Calculated properties

CdHg7S4Se4 (Pm) by HISS => theoretical largest E_g near the Fermi energy 0.572 eV, theoretical E_LUMO − E_HOMO 0.572 eV
BaCu2Se2 (Pnma) by r2SCAN => atomic volume 21.7 A^3/atom; vs experiment: volume = 21.78 Å³/atom (diffraction)